First-principles data

tetragonal SnGeSi$_{14}$ [P$\bar{4}$2m, tetragonal] by PET-OMat-S (machine-learned potential) => volume per atom 21.4 Å^3/atom
hexagonal manganese bismuthide (MnBi) [P6$_{3}$/mmc, hexagonal], at p = 3 GPa by LDA => volume per atom 19.6 Å^3/atom; vs experiment: MnBi (P63/mmc) at ambient pressure: volume 24.50 Å³/atom (diffraction)
orthorhombic Nb$_{3}$W$_{2}$Mo$_{2}$ [Fmm2, orthorhombic], (001) biaxial strain, ε = +2.25% by PET-OMat-S (machine-learned potential) => volume per atom 17.2 Å^3/atom
PtNiSi2 [Pmn21] by PBEsol => volume per atom 13.4 Å^3/atom
monoclinic H$_{2}$YGaO$_{4}$ [Pm, monoclinic], (001) biaxial strain, ε = -1% by PET-MAD-S 1.6 (machine-learned potential) => volume per atom 9.5 Å^3/atom
trigonal indium antimonate (InSbO$_{4}$) [P3$_{1}$21, trigonal] by MACE-MPA-0 (machine-learned potential) => volume per atom 19.0 Å^3/atom
trigonal In$_{2}$SbAs [P3m1, trigonal] by PBE+D3(BJ) => volume per atom 31.8 Å^3/atom
cubic Ba$_{2}$ZrTiO$_{6}$ [Fm$\bar{3}$m, cubic], starting from the Fm-3m structure by AM05 => volume per atom 13.6 Å^3/atom
rhombohedral LaLuAl$_{2}$O$_{6}$ [R32, rhombohedral] by SevenNet-l3i5 (machine-learned potential) => volume per atom 10.6 Å^3/atom
GeZr3O8 [R-3m] by PBEsol => volume per atom 10.4 Å^3/atom; vs experiment: GeZr3O8 (I-42m): volume 10.91 Å³/atom (diffraction)
CoNiAl2 [Cmcm], +2% biaxial strain in the (001) plane by EAM (force field) => volume per atom 13.6 Å^3/atom
hexagonal TaVCo$_{6}$ [P$\bar{6}$m2, hexagonal], at p = 4 GPa by SevenNet-l3i5 (machine-learned potential) => volume per atom 11.3 Å^3/atom
Ca3P2 [P-3m1], +2% uniaxial strain along [11-20] by PET-OMat-S (machine-learned potential) (remark: doubtful: it relaxed to a cell whose proportions differ from the given one's by over 8%) => volume per atom 26.7 Å^3/atom
brannerite-type CdV2O6 [C2/m], +2% biaxial strain in the (010) plane by AM05 => volume per atom 12.1 Å^3/atom; vs experiment: unstrained CdV2O6 (C2/m): volume 12.01 Å³/atom (diffraction)
CuAu-ordered InGaP2 [P-4m2], +3% biaxial strain in the (001) plane by PBE => volume per atom 24.2 Å^3/atom
monoclinic Hg$_{5}$Se$_{2}$Te$_{3}$ [Cm, monoclinic] by Stillinger-Weber (force field) => volume per atom 31.4 Å^3/atom
InGa3Se4 [P3m1] by PBE+D3(BJ) => volume per atom 25.7 Å^3/atom
trigonal NbTa$_{2}$ [P$\bar{3}$m1, trigonal] by PET-OMat-S (machine-learned potential) => volume per atom 18.3 Å^3/atom
monoclinic CuNiSi$_{2}$O$_{6}$ [C2/c, monoclinic] by PBE+U => volume per atom 11.1 Å^3/atom
tetragonal Ga$_{4}$P$_{3}$As [I$\bar{4}$2m, tetragonal] by GFN1-xTB (tight binding) => volume per atom 22.8 Å^3/atom
trigonal PtMoS$_{2}$Te$_{2}$ [P3m1, trigonal] by LDA => volume per atom 20.2 Å^3/atom
hexagonal TiMoN$_{2}$ [P$\bar{6}$m2, hexagonal] by PET-OMAD-S (machine-learned potential) => volume per atom 9.6 Å^3/atom
orthorhombic dihydrogen monoxide (H$_{2}$O) [C222$_{1}$, orthorhombic] by PBE+D3(BJ) => volume per atom 8.5 Å^3/atom; vs experiment: volume 8.13 Å³/atom (diffraction)
tetragonal LiZn$_{4}$PBi$_{2}$ [P4/mmm, tetragonal] by PET-OMat-S (machine-learned potential) => volume per atom 28.2 Å^3/atom
2H delafossite copper indium oxide by SevenNet-0 (machine-learned potential) => volume per atom 14.2 Å^3/atom; vs experiment: CuInO2 (R-3m): volume 13.60 Å³/atom (diffraction)
tetragonal Cd$_{3}$STe$_{2}$ [I4/mmm, tetragonal] by PBE => volume per atom 26.4 Å^3/atom
CsCl-type LiAg [Pm-3m] by CHGNet 0.3.0 (machine-learned potential) => volume per atom 16.3 Å^3/atom; vs experiment: volume 15.90 Å³/atom (diffraction)
tetragonal CdZnSe$_{2}$ [P$\bar{4}$m2, tetragonal] by PBEsol => volume per atom 25.2 Å^3/atom
CsCl-type IrGa by vdW-DF-cx => volume per atom 14.1 Å^3/atom; vs experiment: volume 13.55 Å³/atom (diffraction)
orthorhombic VWO$_{5}$ [Amm2, orthorhombic] by PET-OMat-S (machine-learned potential) => volume per atom 13.3 Å^3/atom
hexagonal Ti$_{7}$Nb$_{2}$ [P$\bar{6}$m2, hexagonal], uniaxial [0001] strain of -1.6% by PBE => volume per atom 17.2 Å^3/atom
tetragonal Fe$_{4}$Co$_{3}$Ni [P4/mmm, tetragonal] by MACE-MPA-0 (machine-learned potential) => volume per atom 11.7 Å^3/atom